First-principles data

PtCoMnTi (Pmmm) by r²SCAN -> enthalpy of formation -0.58 eV atom⁻¹
SnHfLiS4 (Imma) by HSE -> bandgap calculated with spin–orbit coupling (SOC) 0.00 eV
C16H22N8O (C2) by r2SCAN+rVV10 -> m_e* (DOS) 2.9 m_0, effective DOS N_c (T = 300 K) 1.2e+20 per cm³, energy separation between the two lowest conduction bands 0.35 eV, valence-band hole effective mass 9.0 m_0, density of states effective mass of holes 6.9 m_0, effective density of states at the valence band edge at 300 K 4.5e+20 per cm³
V3CrMn4 (P4/mmm) by r²SCAN -> principal EFG component V_zz at the Cr site -1.80 ×10²¹ V/m², electric field gradient asymmetry η at the chromium nucleus 0.00, size of the Cr NMR quadrupolar coupling C_Q 6.53 MHz, max. NQR freq. (Cr) 3.26 MHz
TlBi2NpO8 (C2/m) by r²SCAN -> net spin moment 0.00 μB/atom
TlPd5Sb (P4/mmm) by r²SCAN -> bulk resistivity times mean free path along the axis where the product is largest 37.7 ×10⁻¹⁶ Ω m²
TcRaH9 (P63/mmc) by r²SCAN -> energy above the convex hull 0.0 meV per atom, cohesive energy 2.89 eV atom⁻¹, mass density 4.55 g/cm^3, E_form (SOC) -0.280 eV atom⁻¹
R-MnO2 by r2SCAN+U -> largest sphere-integrated spin magnetic moment 2.59 μB, mean spin-splitting energy over the uppermost 1 eV of the occupied bands 0.028 eV, splitting between spin-up and spin-down bands averaged over the bottom 1 eV of empty states 0.024 eV [experimental value: MnO2 (P42/mnm): ordered moment 2.34 μB (for Mn)]
SnCuTlTe3 (P21/m) by r2SCAN+rVV10 -> thallium 6s density of states at the Fermi energy per eV per thallium atom 0.041, thallium 6p density of states at the Fermi energy per eV per thallium atom 0.21, copper 3d density of states at the Fermi energy per eV per copper atom 0.20, tin 5s density of states at the Fermi energy per eV per tin atom 0.36, tin 5p density of states at the Fermi energy per eV per tin atom 0.033, tellurium 5s density of states at the Fermi energy per eV per tellurium atom 0.010
ZnCm2(SO4)2(TeO3)2 (P-1) by HSE -> calculated band gap 5.83 eV
PuKCsBr6 (P-31c) by r2SCAN+rVV10 -> shortest Pu–Br bond length 2.76 Å, shortest K–Br bond length 3.27 Å, shortest Cs–Br bond length 3.54 Å
Ga2Au2MgBa (P-3m1) by r²SCAN -> small-sphere absorption in water over the 400–700 nm range 18 μm²/μm³, small-sphere absorption in water over the 700–1350 nm range 4.6 μm²/μm³